Computed values

- AlN (aluminum nitride), -0.75% uniaxial strain along [11-20]: LDA (VWN) computed energy gap 4.2 eV; vs measured: unstrained AlN (2H, P63mc): band gap 6.2 eV (300 K)
- AlB2-type NbB2 (P6/mmm): DFT (LDA) computed energy gap 0.0 eV; vs measured: band gap 0 eV (a metal, no gap)